Simulation summary

| Crystal | Space group | System | Theory | Remark | Highest zone-center phonon frequency [cm⁻¹] | expt. |
|---|---|---|---|---|---|---|
| Sn5ZnP2BiAs | Amm2 | - | PET-MAD-S 1.6 (machine-learned potential) | without LO-TO splitting | 393 | - |
| SnGe4C | P2_1 | - | MACE-MPA-0 (machine-learned potential) | without LO-TO splitting | 472 | - |
| MgCoO2 | R3m | - | PET-OMat-S (machine-learned potential) | not the ground state; without LO-TO splitting | 600 | - |
| titanium disulphide | P-3m1 | -1.5% biaxial strain in the (0001) plane | GFN1-xTB (tight binding) | doubtful: it relaxed to a cell whose proportions differ from the given one's by over 8%; without LO-TO splitting | 317 | - |
| BaGaGeH | P3m1 | +4.5% biaxial strain in the (11-20) plane | PBE+D3 | without LO-TO splitting | 988 | - |
| Fe3Co3PtNi5 | Pm | - | PET-OMat-S (machine-learned potential) | without LO-TO splitting | 267 | - |
| CdZn3S3Se | P3m1 | +3% biaxial strain in the (0001) plane | PBEsol | without LO-TO splitting | 326 | - |
| InAlO3 | P6_3/mmc | - | PET-OMat-S (machine-learned potential) | without LO-TO splitting | 743 | - |
| LiLu4AlTe8 | F-43m | - | MACE-MPA-0 (machine-learned potential) | without LO-TO splitting | 297 | - |
| Ga3AlAs3Sb | Amm2 | - | GFN1-xTB (tight binding) | without LO-TO splitting | 292 | - |
| rutile MgF2 | P42/mnm | -3.6% biaxial strain in the (001) plane | r²SCAN+D3(BJ) | without LO-TO splitting | 577 | unstrained MgF2 (rutile, P42/mnm): highest zone-centre phonon = 511.2 cm⁻¹ (single crystal, 300 K, Raman spectroscopy) |
| rocksalt hafnium(IV) carbide | - | at 15 GPa | PBEsol | without LO-TO splitting | 503 | - |
| Na2PO8I | P3 | - | WC | without LO-TO splitting | 1000 | - |
| ordered HgSe0.5S0.5 | P-4m2 | -2.4% biaxial strain in the (100) plane | Stillinger-Weber (force field) | without LO-TO splitting | 345 | - |
| Cd2Hg2S3Se | P3m1 | +2% biaxial strain in the (10-10) plane, other dimensions held | Stillinger-Weber (force field) | without LO-TO splitting | 356 | - |
| Fe3Co2Ni | P4/mmm | - | MEAM (force field) | without LO-TO splitting | 283 | - |
| SnSiO4 | Cmmm | +1.6% biaxial strain in the (100) plane | LDA | without LO-TO splitting | 823 | - |
| SrMgS2 | R-3m | +1% uniaxial strain along [11-20] | PET-MAD-S 1.6 (machine-learned potential) | without LO-TO splitting | 285 | - |
| diplatinum silicide | I4/mmm | - | r2SCAN | without LO-TO splitting | 333 | - |
| SmSI-type hafnium chloronitride | - | +1.5% biaxial strain in the (0001) plane, other dimensions held | PBE+D3(BJ) | without LO-TO splitting | 621 | unstrained HfNCl (R-3m): highest zone-centre phonon = 633 cm⁻¹ (Raman spectroscopy) |
| iron palladium | R-3m | - | MACE-MPA-0 (machine-learned potential) | without LO-TO splitting | 225 | - |
| scandium orthoaluminate | C2/c | - | PBEsol | without LO-TO splitting | 754 | - |
| Ta2MoN3 | P-6 | - | PET-OMat-S (machine-learned potential) | without LO-TO splitting | 658 | - |
| Hf2ZrTaO8 | Amm2 | - | MACE-MPA-0 (machine-learned potential) | without LO-TO splitting | 652 | - |
| HfMo2N3 | P-6m2 | - | PET-MAD-S 1.6 (machine-learned potential) | without LO-TO splitting | 552 | - |
| HgZnSiS4 | I-4 | - | PET-OMAD-S (machine-learned potential) | without LO-TO splitting | 517 | - |
| Ti2Ru3RhAl2 | P4/mmm | - | PET-OMAD-S (machine-learned potential) | without LO-TO splitting | 388 | - |
| ordered Ge0.25Si0.75 | C2/m | at 1 GPa | GFN1-xTB (tight binding) | without LO-TO splitting | 452 | Ge0.25Si0.75 (diamond-type random alloy, Fd-3m): highest zone-centre phonon = 502 cm⁻¹ (film, 300 K, Raman scattering) |
| zinc tin trioxide | R32 | - | MACE-MPA-0 (machine-learned potential) | without LO-TO splitting | 630 | - |
| B1 zinc monoxide | - | +0.5% biaxial strain in the (001) plane | PET-MAD-S 1.6+D3(BJ) (machine-learned potential) | without LO-TO splitting | 289 | ZnO (P63mc): highest zone-centre phonon = 552 cm⁻¹ (the silent B1 mode, at 10 K, by inelastic neutron scattering, on a single crystal) |
| Mg2CuCd | Fm-3m | - | PBEsol | without LO-TO splitting | 242 | - |
| indium oxide bromide | Pmmn | - | vdW-DF-cx | without LO-TO splitting | 601 | - |